Computed values

1. L12 CrPt3 (#221), substitutional calcium on the chromium site (CaCr), 1 out of 8: r²SCAN a-axis lattice constant 3.918 Å, average distance from the dopant site to its 12 nearest neighbors 2.834 Å, change in average atomic volume 1.832 %
2. Hf6SiBi2 (#157), neutral bismuth vacancy (VBi), 27-atom supercell, referenced to the pure elements: vdW-DF-C09 (remark: doubtful: it includes the strain energy of another functional's geometry) ΔEf 3.32 eV
3. Hf3Ta2S5Se5 (#156), neutral copper interstitial (Cu_i), calculated in a cell of 45 atoms: r²SCAN+D3(BJ) largest host-atom relaxation distance 0.075 Å
4. Ce2Pd2Pb (#127): GGA-PBEsol mean atomic volume 22.6 Å^3/atom [expt.: volume = 24.20 Å³/atom (diffraction)]
5. CaPbSn2TeS3 (C2/m): r²SCAN Te–neighbour distance averaged over the 6 closest atoms 3.014 Å, S–neighbour distance averaged over the 6 closest atoms 3.014 Å
6. Y3AlN (#63), (110)-oriented surface, 6.8 Å thick: r²SCAN+SOC E_vac − EF 2.54 eV
7. Ru6Al5P (#71), (001)-oriented surface, 6.3 Å thick: HSE12s (remark: doubtful: it includes the strain energy of another functional's geometry) E_surf 2.57 J/m^2
8. ordered Ge0.375Si0.625 (#121): HSE calculated largest energy gap near the Fermi level 1.107 eV, calculated electronic gap between occupied and empty levels 1.107 eV
9. Mg2Sc3Cu (#123): GGA-PBEsol lowest zone-center optical phonon frequency (negative if imaginary) 88.20 1/cm
10. Fr2ScInCl6 (Fm-3m): HSEsol calculated lowest direct band-gap energy E_dir 3.894 eV
11. AuAl7 (#225), substitutional zinc on the aluminum site (ZnAl) (next to 12 Al), 1 out of 56: HSE12s+SOC (remark: doubtful) density of states N(E) averaged over approximately EF ± 0.4 eV 0.318 states/eV per atom
12. Ba2CrNbO6 (#225), substitutional cobalt on the chromium site (CoCr), 1 out of 4: PBEsol+DMFT (remark: not the ground state) maximum dynamically screened moment of a d shell in the paramagnetic state 3.761 Bohr magnetons, largest equal-time local magnetic moment of any d shell 3.793 Bohr magnetons
13. LaPSe (Pnma), (110) surface, 10.3 Å film: TASK electron affinity (EA) 2.55 eV
14. TiCr2, (10-10)-oriented film, approximately 8 Å thick, with Mn on the outermost Cr sites: GGA-PBEsol E_vac − EF 4.12 eV
15. Al7P2As3Sb2 (#160), substitutional silicon on the phosphorus site (SiP) (site 2 of 2), 1 out of 8: vdW-DF-cx (remark: doubtful: the moment doesn't fit the electron count, so bands are partly filled on this k-mesh) total spin magnetic moment of the cell 0.557 Bohr magnetons, maximum site-projected spin moment 0.040 Bohr magnetons
16. Ga5Al2P4Sb3 (#8), neutral aluminum on the gallium site (AlGa) (site 4 of 5), 42-atom supercell, referenced to the pure elements: r²SCAN+SOC (remark: doubtful: it includes the strain energy of another functional's geometry) ΔEf -0.10 eV